First-principles data

tetragonal ordered Sr₀.₅Ca₀.₅Cu₂O₂ [I-4m2]
functional: MACE-MPA-0 (machine-learned potential)
heat of formation: -1.49 eV atom⁻¹

monoclinic MoReS₄ [Pc]
functional: TM
remark: doubtful: it includes the strain energy of another functional's geometry
heat of formation: -0.68 eV atom⁻¹

orthorhombic U₃Ga₅ [Cmmm]
functional: DFT (PBEsol)
heat of formation: -0.18 eV atom⁻¹

MnPd3Pt2 [C2]
functional: OFR2
remark: not the ground state; doubtful: it includes the strain energy of another functional's geometry
heat of formation: -0.22 eV atom⁻¹

rhombohedral TiTaNb₂C₃ [R3m]
functional: rMS-RPBEl
remark: doubtful: it includes the strain energy of another functional's geometry
heat of formation: -0.65 eV atom⁻¹

Zr3TiTa4Ge4 [Amm2]
functional: DFT (PBEsol)
heat of formation: -0.64 eV atom⁻¹

monoclinic Au₆In₂BiSb₃ [Pm]
functional: DFT (PBEsol)
heat of formation: -0.12 eV atom⁻¹

triclinic Ag₈Cu [P-1]
functional: DFT (PBEsol)
heat of formation: 0.04 eV atom⁻¹

trigonal Mn₂Co₃Ge [P-3m1]
functional: hybrid DFT (HSE06)
remark: doubtful: it includes the strain energy of another functional's geometry
heat of formation: -0.12 eV atom⁻¹

Zr3TiFe4H4 [Fmm2]
functional: DFT (PBEsol)
heat of formation: -0.33 eV atom⁻¹

hexagonal Zr₂Co₃Al [P6₃/mmc]
functional: DFT (PBEsol)
heat of formation: -0.48 eV atom⁻¹

rhombohedral CaTaN₂ [R-3m]
functional: DFT (PBEsol)
heat of formation: -1.39 eV atom⁻¹
measured: formation enthalpy -643.7 kJ/mol (powder, high-temperature oxide melt drop solution calorimetry)

AsP [C2/m]
functional: rVV10
heat of formation: 0.05 eV atom⁻¹

tetragonal Fe₉Se₂S₆ [I4/mmm]
functional: DFT (PBEsol)
heat of formation: -0.43 eV atom⁻¹

hexagonal Y₃PtIn₃Sn₂ [P-62m]
functional: hybrid DFT (HSE06)
remark: doubtful: it includes the strain energy of another functional's geometry
heat of formation: -0.82 eV atom⁻¹

CsRb2K2LiBi2 [R-3m]
functional: mBEEF
heat of formation: -0.44 eV atom⁻¹

tetragonal TiPd₄Ni₃Ge₄ [P-42m]
functional: hybrid DFT (HSE06)
remark: doubtful: it includes the strain energy of another functional's geometry
heat of formation: -0.46 eV atom⁻¹

CoPSe [Pbca]
functional: PET-OMat-S (machine-learned potential)
heat of formation: -0.48 eV atom⁻¹

triclinic ordered RhAl₀.₆₂₅Ga₀.₃₇₅ [P1]
functional: DFT (r2SCAN)
heat of formation: -0.86 eV atom⁻¹

monoclinic Al₂Ti₂GeO₉ [C2/m]
functional: DFT (PBEsol)
heat of formation: -2.61 eV atom⁻¹

BS2 [P21/c]
functional: HSE06+D3(BJ)
remark: doubtful: it includes the strain energy of another functional's geometry
heat of formation: -0.53 eV atom⁻¹

trigonal Cd₂SnS₂Se [P3m1]
functional: r2SCAN+D3(BJ)
heat of formation: -0.65 eV atom⁻¹

trigonal NbW₄AlN₆ [P3m1]
functional: DFT (PBEsol)
heat of formation: -0.46 eV atom⁻¹

TaPt2Se3Te3 [Cm]
functional: DFT (PBEsol)
heat of formation: -0.36 eV atom⁻¹